Simulation summary

Task: estimate the DFT-r2SCAN result for Ir3Os5Ta24 in Im-3, cubic.
Answer: atomic volume 16.9 Å^3/atom

Q: What does r2SCAN+rVV10 give for AlNiPt2 in I4/mmm, tetragonal?
A: The atomic volume is 13.5 Å^3/atom.

Q: What does DFT-r2SCAN give for MgPd2Zn in I4/mmm?
A: The atomic volume is 14.7 Å^3/atom.

Task: estimate the r2SCAN+rVV10 result for AlInCs2F6 in Fm-3m, cubic.
Answer: atomic volume 17.9 Å^3/atom

Q: What does DFT-r2SCAN give for Nb3LaO9 in P6_3/m, hexagonal?
A: The atomic volume is 17.4 Å^3/atom.

Q: What does HSE06+D3 give for Pr2SeS2 in Pnma?
A: The atomic volume is 24.1 Å^3/atom.

Task: estimate the r2SCAN+rVV10 result for TlInB2O6 in R-3, rhombohedral.
Answer: atomic volume 10.9 Å^3/atom

Q: What does DFT-r2SCAN give for Cu2NiAlS4 in P-42m?
A: The atomic volume is 17.8 Å^3/atom.

Task: estimate the r2SCAN+U result for cubic double perovskite IrCeBa2O6.
Answer: atomic volume 15.0 Å^3/atom

Task: estimate the DFT-r2SCAN result for ZrTh2O6 in Immm, orthorhombic.
Answer: atomic volume 13.4 Å^3/atom

Task: estimate the DFT-HSE06 result for CsCuHfSe3 in Cmcm.
Answer: atomic volume 26.9 Å^3/atom

In the lab, Ta2SnO6 (Cc) shows a volume of 12.85 Å³/atom (diffraction).
Task: estimate the DFT-HSE06 result for Ta2SnO6 in Pnma, orthorhombic.
Answer: atomic volume 14.0 Å^3/atom

In experiments on ScCuS2 (P3m1), the volume is 18.40 Å³/atom (diffraction).
Task: estimate the DFT-r2SCAN result for ScCuS2 in C2/m, monoclinic.
Answer: atomic volume 18.2 Å^3/atom

Task: estimate the DFT-r2SCAN result for GeSi11C12 in P31m, trigonal.
Answer: atomic volume 10.5 Å^3/atom

Q: What does DFT-r2SCAN give for SnGa2ZnN4 in Pmn2_1, orthorhombic?
A: The atomic volume is 12.4 Å^3/atom.

Task: estimate the r2SCAN+rVV10 result for NaBiSn3(PO4)6 in R3.
Answer: atomic volume 13.2 Å^3/atom

Measurements on SnPt (P63/mmc) find a volume of 19.78 Å³/atom (diffraction).
Q: What does DFT-PBEsol give for NiAs-type SnPt?
A: The atomic volume is 20.0 Å^3/atom.

Task: estimate the DFT-r2SCAN result for IrMnSi in Pnma, orthorhombic.
Answer: atomic volume 14.2 Å^3/atom

Q: What does DFT-r2SCAN give for Al3Cd2Be12Au16Cu2Ir10 in Cm, monoclinic?
A: The atomic volume is 13.7 Å^3/atom.

Task: estimate the DFT-r2SCAN result for RuScLiTe in F-43m, cubic.
Answer: atomic volume 17.8 Å^3/atom

Task: estimate the DFT-r2SCAN result for Re3WNb2Ta2 in Pn-3m, cubic.
Answer: atomic volume 16.4 Å^3/atom

Task: estimate the DFT-PBEsol result for GaCu7La6O14 in R-3, rhombohedral.
Answer: atomic volume 16.6 Å^3/atom

Q: What does DFT-r2SCAN give for NiMgGe3O8 in R-3m, rhombohedral?
A: The atomic volume is 10.8 Å^3/atom.

Q: What does r2SCAN+rVV10 give for Bi16Pt11I6 in P42_12, tetragonal?
A: The atomic volume is 27.6 Å^3/atom.